1. tetragonal cadmium magnesium selenide CdMg3Se4 (space group I-42m): MS-PBEl cell volume per atom 28 Å^3/atom
2. trigonal Mg2Cu intermetallic (space group P-3m1): r2SCAN cell volume per atom 18 Å^3/atom [measured: Mg2Cu (Fddd): volume = 18.22 Å³/atom (diffraction)]
3. BaIn (space group I4/mmm): HSE06 cell volume per atom 38 Å^3/atom
4. orthorhombic AuCo4NiSn2 intermetallic (space group Amm2): SevenNet-0 (machine-learned potential) cell volume per atom 14 Å^3/atom
5. orthorhombic Ta3Mo5 intermetallic (space group Imm2), at p = 8 GPa: EAM (force field) cell volume per atom 16 Å^3/atom
6. tetragonal barium cobalt gold nitride Ba2CoAuN (space group P4/mmm), (001)-plane biaxial strain: -0.5%: PBEsol cell volume per atom 22 Å^3/atom
7. HgZn4S3Se2 (space group Imm2), +2.4% biaxial strain in the (100) plane: PBEsol cell volume per atom 22 Å^3/atom
8. trigonal ZnBi2 intermetallic (space group P-3m1): r2SCAN cell volume per atom 28 Å^3/atom
9. rhombohedral MgNi4Ga3 intermetallic (space group R-3m), at p = 8 GPa: r2SCAN cell volume per atom 12 Å^3/atom
10. orthorhombic Pb2Si11C (space group Imm2): PET-OMat-S (machine-learned potential) cell volume per atom 21 Å^3/atom
11. trigonal W3S2Se2Te2 (space group P3m1), (0001)-plane biaxial strain: -3%: r2SCAN+D3(BJ) cell volume per atom 21 Å^3/atom
12. Ca4PbBi2O2 (space group Pmm2): SevenNet-0+D3(BJ) (machine-learned potential) cell volume per atom 24 Å^3/atom
13. manganese aluminum boride MAB phase, -2% [001] uniaxial strain: PBEsol cell volume per atom 9 Å^3/atom [measured: unstrained Mn2AlB2 (Cmmm): volume = 9.35 Å³/atom (diffraction)]
14. hexagonal RbCaCO3F (space group P-6m2): SevenNet-0 (machine-learned potential) cell volume per atom 16 Å^3/atom [measured: RbCaCO3F (P-62m): volume = 15.51 Å³/atom (293 K, diffraction)]
15. monoclinic iron manganese selenide FeMnSe3 (space group P2_1/m): PET-OMat-S (machine-learned potential) cell volume per atom 19 Å^3/atom
16. rhombohedral Nb4W2CoAl intermetallic (space group R-3m): MACE-MPA-0 (machine-learned potential) cell volume per atom 16 Å^3/atom
17. tetragonal La326 (space group I4/mmm), (001)-plane biaxial strain: +2.4%: SevenNet-0 (machine-learned potential) cell volume per atom 14 Å^3/atom [measured: unstrained La3Ni2O6 (I4/mmm): volume = 13.83 Å³/atom (298 K, diffraction)]
18. rhombohedral Cd5S3SeTe (space group R3m), at p = 4 GPa: CHGNet 0.3.0 (machine-learned potential) cell volume per atom 22 Å^3/atom
19. tetragonal Ca5Ga4Sn intermetallic (space group P4/mmm): HSE06 cell volume per atom 26 Å^3/atom
20. Zr5Se4 (space group I4/m): MACE-MPA-0 (machine-learned potential) cell volume per atom 22 Å^3/atom
21. tetragonal iron disilicide (space group I4/mmm): r2SCAN+rVV10 cell volume per atom 12 Å^3/atom [measured: FeSi2 (P4/mmm): volume = 12.47 Å³/atom (diffraction)]
22. Ge2Sn3C3 (space group Pm): r2SCAN cell volume per atom 18 Å^3/atom
23. orthorhombic Nb4Al intermetallic (space group Fmmm): r2SCAN cell volume per atom 18 Å^3/atom
24. monoclinic calcium lead oxide CaPb2O5 (space group C2/c): r2SCAN cell volume per atom 15 Å^3/atom
25. monoclinic V5Pd intermetallic (space group C2/m), (001)-plane biaxial strain: -1.5%: HSE06 cell volume per atom 13 Å^3/atom
26. rhombohedral magnesium hafnium oxide Mg2Hf7O16 (space group R-3): SevenNet-0 (machine-learned potential) cell volume per atom 12 Å^3/atom
27. PbCl2-type cadmium fluoride: PBEsol cell volume per atom 12 Å^3/atom [measured: CdF2 (Fm-3m): volume = 13.03 Å³/atom (diffraction)]
28. cubic Zr6AuZn intermetallic (space group Pm-3): r2SCAN cell volume per atom 21 Å^3/atom
29. tetragonal Sc4TiCd5 intermetallic (space group P4/mmm), (110)-plane biaxial strain: -0.5%: r2SCAN (remark: doubtful) cell volume per atom 21 Å^3/atom
30. orthorhombic indium gallium aluminum antimonide In2GaAlSb4 (space group Amm2), (001)-plane biaxial strain: +1%: r2SCAN cell volume per atom 32 Å^3/atom
31. orthorhombic aluminum tetraoxycarbide (space group Cmc2_1), (001)-plane biaxial strain: -1%: PBEsol cell volume per atom 12 Å^3/atom [measured: unstrained Al4CO4 (Cmc21): volume = 12.46 Å³/atom (diffraction)]
32. hexagonal vanadium niobium germanide VNbGe2 (space group P-6m2), at p = 5 GPa: MACE-MPA-0 (machine-learned potential) cell volume per atom 16 Å^3/atom